{"formula": "half-Heusler hafnium nickel stannide", "sg": "F-43m", "xc": "r2SCAN+D4", "aggregate shear modulus [GPa]": 87.8, "isotropic modulus of elasticity E [GPa]": 218, "polycrystalline Poisson's ratio ν": 0.241, "single-crystal elastic constant C11 [GPa]": 270, "single-crystal elastic constant C12 [GPa]": 76.0, "single-crystal elastic constant C13 [GPa]": 76.0, "expt.": "shear modulus 65.9 GPa (half-Heusler, isotropic polycrystal, printed as c44, RUS), Young's modulus 161.1 GPa (half-Heusler, polycrystal, RUS), Poisson's ratio 0.223 (half-Heusler, polycrystal, RUS)"}
{"formula": "rock salt rubidium fluoride", "xc": "r2SCAN+rVV10", "aggregate shear modulus [GPa]": 14.5, "isotropic modulus of elasticity E [GPa]": 38.0, "polycrystalline Poisson's ratio ν": 0.308, "single-crystal elastic constant C11 [GPa]": 73.2, "single-crystal elastic constant C12 [GPa]": 12.9, "single-crystal elastic constant C13 [GPa]": 12.9, "expt.": "shear modulus 12.84 GPa (rock salt, 295 K, Hill average of single-crystal constants, ultrasonic pulse), Young's modulus 33.35 GPa (NaCl structure, polycrystal, 298 K, Voigt-Reuss-Hill average of single-crystal constants, from single-crystal elastic constants), Poisson's ratio 0.276 (298.15 K), C11 57 GPa (rock salt, single crystal), C12 13.95 GPa (300 K)"}
{"formula": "orthorhombic cadmium orthosilicate (Cd2SiO4)", "sg": "Fddd", "xc": "rVV10", "aggregate shear modulus [GPa]": 40.3, "isotropic modulus of elasticity E [GPa]": 108, "polycrystalline Poisson's ratio ν": 0.347, "single-crystal elastic constant C11 [GPa]": 180, "single-crystal elastic constant C12 [GPa]": 65.8, "single-crystal elastic constant C13 [GPa]": 125}
{"formula": "orthorhombic dimanganese silicate (Mn2SiO4)", "sg": "Pnma", "xc": "BEEF-vdW", "aggregate shear modulus [GPa]": 41.4, "isotropic modulus of elasticity E [GPa]": 110, "polycrystalline Poisson's ratio ν": 0.331, "single-crystal elastic constant C11 [GPa]": 138, "single-crystal elastic constant C12 [GPa]": 79.1, "single-crystal elastic constant C13 [GPa]": 71.0, "expt.": "shear modulus 54 GPa (olivine, single crystal, 298 K, isotropic average), Poisson's ratio 0.314 (olivine, single crystal, 298 K, Hill average of single-crystal constants, resonance)"}
{"formula": "B1 hafnium(III) nitride", "xc": "GGA-PBE", "aggregate shear modulus [GPa]": 152, "isotropic modulus of elasticity E [GPa]": 383, "polycrystalline Poisson's ratio ν": 0.259, "single-crystal elastic constant C11 [GPa]": 572, "single-crystal elastic constant C12 [GPa]": 111, "single-crystal elastic constant C13 [GPa]": 111, "expt.": "shear modulus 202 GPa (cubic), Young's modulus 411 GPa (rock salt), Poisson's ratio 0.25 (cubic), C11 679 GPa (295 K, neutron scattering), C12 119 GPa (rock salt)"}
{"formula": "cubic BaSnO3", "sg": "Pm-3m", "xc": "PBE0", "aggregate shear modulus [GPa]": 103, "isotropic modulus of elasticity E [GPa]": 254, "polycrystalline Poisson's ratio ν": 0.237, "single-crystal elastic constant C11 [GPa]": 295, "single-crystal elastic constant C12 [GPa]": 94.2, "single-crystal elastic constant C13 [GPa]": 94.2, "expt.": "shear modulus 99.9 GPa (cubic, ceramic), Young's modulus 244 GPa (ceramic, 298 K, 95% dense), Poisson's ratio 0.22 (cubic, ceramic)"}
{"formula": "GdB6", "sg": "Pm-3m", "xc": "rVV10", "aggregate shear modulus [GPa]": 98.4, "isotropic modulus of elasticity E [GPa]": 247, "polycrystalline Poisson's ratio ν": 0.256, "single-crystal elastic constant C11 [GPa]": 459, "single-crystal elastic constant C12 [GPa]": 24.3, "single-crystal elastic constant C13 [GPa]": 24.3, "expt.": "Young's modulus 209 GPa (polycrystal, 96.7% dense), C11 467 GPa (single crystal, 200 K, ultrasonic), C12 51 GPa (single crystal, 200 K, ultrasonic)"}
{"formula": "orthorhombic Ba4 O10 Ru3", "sg": "Cmce", "xc": "B3LYP", "aggregate shear modulus [GPa]": 43.9, "isotropic modulus of elasticity E [GPa]": 115, "polycrystalline Poisson's ratio ν": 0.307, "single-crystal elastic constant C11 [GPa]": 173, "single-crystal elastic constant C12 [GPa]": 72.1, "single-crystal elastic constant C13 [GPa]": 60.0}
{"formula": "scheelite lithium gadolinium tetrafluoride", "xc": "r2SCAN+rVV10", "aggregate shear modulus [GPa]": 31.1, "isotropic modulus of elasticity E [GPa]": 83.4, "polycrystalline Poisson's ratio ν": 0.341, "single-crystal elastic constant C11 [GPa]": 120, "single-crystal elastic constant C12 [GPa]": 60.1, "single-crystal elastic constant C13 [GPa]": 67.9}
{"formula": "pyrite-type platinum diantimonide", "sg": "Pa-3", "xc": "r2SCAN+D4", "aggregate shear modulus [GPa]": 72.3, "isotropic modulus of elasticity E [GPa]": 181, "polycrystalline Poisson's ratio ν": 0.252, "single-crystal elastic constant C11 [GPa]": 252, "single-crystal elastic constant C12 [GPa]": 56.8, "single-crystal elastic constant C13 [GPa]": 56.8, "expt.": "C11 260 GPa (pyrite, single crystal, 298 K, ultrasonic pulse-echo), C12 68 GPa (pyrite, single crystal, 298 K, ultrasonic pulse-echo)"}
{"formula": "rock salt zirconium(IV) carbide", "xc": "r2SCAN+D3", "aggregate shear modulus [GPa]": 176, "isotropic modulus of elasticity E [GPa]": 422, "polycrystalline Poisson's ratio ν": 0.201, "single-crystal elastic constant C11 [GPa]": 489, "single-crystal elastic constant C12 [GPa]": 108, "single-crystal elastic constant C13 [GPa]": 108, "expt.": "shear modulus 172 GPa (single crystal, 298 K, carbon-deficient, C/Zr 0.89-0.94), Young's modulus 407 GPa (cubic, polycrystal, 293 K), Poisson's ratio 0.2 (single crystal, 298 K), C11 472 GPa (rock salt, single crystal), C12 98.7 GPa (single crystal, 298 K, carbon-deficient, ZrC0.89 to ZrC0.94)"}
{"formula": "cubic La1 Ru4 Sb12", "sg": "Im-3", "xc": "rVV10", "aggregate shear modulus [GPa]": 45.9, "isotropic modulus of elasticity E [GPa]": 117, "polycrystalline Poisson's ratio ν": 0.276, "single-crystal elastic constant C11 [GPa]": 174, "single-crystal elastic constant C12 [GPa]": 44.1, "single-crystal elastic constant C13 [GPa]": 44.1, "expt.": "C11 167.6 GPa (single crystal, 77 K, ultrasound)"}
{"formula": "cubic calcium difluoride (CaF2)", "sg": "Fm-3m", "xc": "DFT-LDA", "aggregate shear modulus [GPa]": 47.3, "isotropic modulus of elasticity E [GPa]": 123, "polycrystalline Poisson's ratio ν": 0.298, "single-crystal elastic constant C11 [GPa]": 186, "single-crystal elastic constant C12 [GPa]": 59.1, "single-crystal elastic constant C13 [GPa]": 59.1, "expt.": "shear modulus 42.5 GPa (fluorite), Young's modulus 96.5 GPa (single crystal), Poisson's ratio 0.29 (fluorite), C11 164 GPa (fluorite, single crystal), C12 46 GPa (293 K)"}
{"formula": "monoclinic NiSO4·H2O", "sg": "C2/c", "xc": "vdW-DF3-opt2", "aggregate shear modulus [GPa]": 33.4, "isotropic modulus of elasticity E [GPa]": 86.7, "polycrystalline Poisson's ratio ν": 0.299, "single-crystal elastic constant C11 [GPa]": 177, "single-crystal elastic constant C12 [GPa]": 73.1, "single-crystal elastic constant C13 [GPa]": 44.3}
{"formula": "C16 Zr2Ni", "sg": "I4/mcm", "xc": "BLYP", "aggregate shear modulus [GPa]": 12.9, "isotropic modulus of elasticity E [GPa]": 37.3, "polycrystalline Poisson's ratio ν": 0.444, "single-crystal elastic constant C11 [GPa]": 147, "single-crystal elastic constant C12 [GPa]": 117, "single-crystal elastic constant C13 [GPa]": 85.7, "expt.": "C11 159 GPa (CuAl2 (C16) type), C12 134 GPa (CuAl2 (C16) type), C13 85.7 GPa (single crystal, 293 K); Zr2Ni (I4/mcm): Young's modulus 76.82 GPa (polycrystal, film, nanoindentation)"}
{"formula": "FeSiO3", "sg": "Pbca", "xc": "r²SCAN", "aggregate shear modulus [GPa]": 52.7, "isotropic modulus of elasticity E [GPa]": 132, "polycrystalline Poisson's ratio ν": 0.251, "single-crystal elastic constant C11 [GPa]": 150, "single-crystal elastic constant C12 [GPa]": 60.0, "single-crystal elastic constant C13 [GPa]": 32.4, "expt.": "shear modulus 54 GPa (ferrosilite), Poisson's ratio 0.28 (295 K, Voigt-Reuss-Hill average of measured elastic constants)"}